Computed values

Formula & Space group & System & Functional & Remark & Result & lab value \\
\hline
Ca2InAgTe4 & P2/m & - & PET-MAD-S 1.6 (machine-learned potential) & - & V/N 30.1 Å3/atom & - \\
Ga$_3$LaMg$_4$ & P4/mmm & - & HSE & - & N(E) within ~0.2 eV of E$_F$ 0.312 states/eV per atom; isotropic shear modulus μ (Hill approximation) 36.89 GPa; VRH Young's modulus 89.61 GPa; single-crystal elastic constant C11 97.22 GPa; single-crystal elastic constant C12 30.35 GPa; single-crystal elastic constant C13 28.51 GPa & - \\
Ga$_2$NiHf$_6$ & P$\bar{6}$2m & uniaxial ε_[0001] = -1.5%, ε$_⊥$ = 0 & r²SCAN & - & avg. NN distance r$_{NN}$ 2.728 Å; min. Hf–1NN distance 2.553 Å; longest Hf bond length in the first coordination shell 3.294 Å & - \\
MoRh6Ga & P4/mmm & -1.2% uniaxial strain along [100] & HSE & - & N(E) within ~0.2 eV of E$_F$ 0.401 states/eV per atom; ΔE vs. the undeformed cell 2.519 meV per atom; uniaxial normal stress (compression negative) -5.031 GPa & - \\
SnPbTeSe & Pmm2 & -1% strain applied along the [100] axis & MS-B86bl & - & ΔE vs. the undeformed cell 0.561 meV per atom; uniaxial normal stress (compression negative) -0.514 GPa & - \\
In2GaAlSb2As2 & Cm & -1.6% uniaxial strain along [001] & GGA-PBEsol & - & V/N 28.2 Å3/atom & - \\
Ti2MoN3 & Immm & - & PET-OMat-S (machine-learned potential) & - & V/N 9.8 Å3/atom & - \\
RuO$_4$ & C2/c & - & DD-r²SCANH & - & calculated E$_{gap}$ 4.68 eV & - \\
Ni$_3$Mn$_3$Sc$_5$Mg & Imm2 & - & HSE & doubtful: it includes the strain energy of another functional's geometry & formation energy -0.22 eV atom⁻¹ & - \\
Heusler Co2MnGa & Fm-3m & - & r²SCAN-L & - & total magnetic moment per atom 1.04 μB per atom & saturation moment per atom = 1.01 μB (L21, spontaneous magnetisation at 4.2 or 5 K) \\
In2O3 & C2/m & -3% biaxial strain in the (001) plane & r²SCAN & - & V/N 11.9 Å3/atom & unstrained In2O3 (R-3c): volume = 12.61 Å³/atom (diffraction) \\
PtLaSbO$_6$ & P312 & - & HSE06+BSE & doubtful & binding energy E$_b$ of the lowest-energy direct exciton 1.796 eV & - \\
SiC & P3m1 & - & r²SCAN & - & isotropic shear modulus μ (Hill approximation) 181.3 GPa; VRH Young's modulus 424.9 GPa; single-crystal elastic constant C11 510.3 GPa; single-crystal elastic constant C12 99.63 GPa; single-crystal elastic constant C13 42.85 GPa & SiC (phase not stated): shear modulus = 174 GPa; SiC (α, hexagonal, P63mc): Young's modulus = 480 GPa \\
2H-InAgO2 & P63/mmc & - & GGA-PBEsol & - & single-crystal elastic constant C33 316.9 GPa; single-crystal elastic constant C44 11.49 GPa; Hill-averaged Poisson ratio 0.382 & - \\
HfBi$_2$CaO$_6$ & R3 & - & HSE & - & V/N 15.1 Å3/atom & - \\
Pd$_6$CuSb$_2$ & P$\bar{6}$2m & - & PET-OMat-S (machine-learned potential) & - & single-crystal elastic constant C44 48.53 GPa; Hill-averaged Poisson ratio 0.396; longitudinal acoustic velocity (polycrystalline average) 4.008 km/s; v$_t$ (polycrystal) 1.663 km/s; Debye temperature Θ$_D$ from the average sound velocity 219.6 K & - \\